{"formula": "SnGeSiO6", "sg": "P312, no. 149", "case": "(0001) biaxial strain, ε = -1.5%", "xc": "optB88-vdW", "average volume per atom [Å^3/atom]": 9.8}
{"formula": "NaCl-type gallium telluride", "case": "+6.75% [001]/[110] shear strain", "measured": "unstrained GaTe (monoclinic, C2/m): highest zone-centre phonon = 283.8 cm⁻¹ (angle-resolved polarized Raman)", "xc": "HSE06 hybrid DFT", "remark": "without LO-TO splitting", "ω_max(Γ) [1/cm]": 83}
{"formula": "beryllium telluride", "sg": "P42/mnm, no. 136", "xc": "MS1", "formation energy per atom [eV atom⁻¹]": -0.40}
{"formula": "3R-niobium disulfide", "sg": "R3m, no. 160", "xc": "vdW-DF2", "density of states N(E) averaged over approximately EF ± 0.4 eV [states/eV per atom]": 0.759}
{"formula": "InGa3P3As", "sg": "Amm2, no. 38", "case": "+1% axial strain in the [001] direction", "xc": "GFN1-xTB (tight binding)", "average volume per atom [Å^3/atom]": 23.5}
{"formula": "Rb2CdF2Cl2", "sg": "I4/mmm", "xc": "r2SCAN+D4", "electron effective mass [m₀]": 0.49}
{"formula": "LiH4WNS4", "sg": "I-4, no. 82", "xc": "optPBE-vdW", "average volume per atom [Å^3/atom]": 17.6}
{"formula": "InGaN2", "sg": "R3m, no. 160", "case": "16 GPa", "measured": "In0.5Ga0.5N (alloy, wurtzite, P63mc): band gap = 1.75 eV (film, 295 K, optical absorption)", "xc": "HSE06 hybrid DFT", "computed electronic band gap [eV]": 1.59}
{"formula": "FeScF6", "sg": "R-3, no. 148", "case": "constrained to the FeAuF6 lattice", "xc": "r2SCANh", "computed electronic band gap [eV]": 4.53}
{"formula": "MnPdNi2", "sg": "C2/m, no. 12", "xc": "HSE06 hybrid DFT", "remark": "doubtful: it relaxed to a cell whose proportions differ from the given one's by over 8%", "average volume per atom [Å^3/atom]": 13.4}
{"formula": "Cs2LaBiS4", "sg": "P2/m, no. 10", "xc": "r2SCAN meta-GGA", "average volume per atom [Å^3/atom]": 31.8}
{"formula": "PdPtBr6", "sg": "R-3", "xc": "PET-OMat-S (machine-learned potential)", "min. optical phonon freq. at Γ (imag. as negative) [1/cm]": 44.02}
{"formula": "InAlB2Sb3P", "sg": "Pmm2, no. 25", "xc": "r2SCAN meta-GGA", "average volume per atom [Å^3/atom]": 22.5}
{"formula": "CuSn", "sg": "P21/m", "xc": "AM05", "remark": "doubtful: it includes the strain energy of another functional's geometry", "formation energy per atom [eV atom⁻¹]": 0.00}
{"formula": "Au2Al", "sg": "C2/m", "xc": "GGA-PBEsol", "remark": "without LO-TO splitting", "ω_max(Γ) [1/cm]": 297}
{"formula": "LaAgSe2", "sg": "P2/m", "xc": "GGA-PBEsol", "electron effective mass [m₀]": 0.51}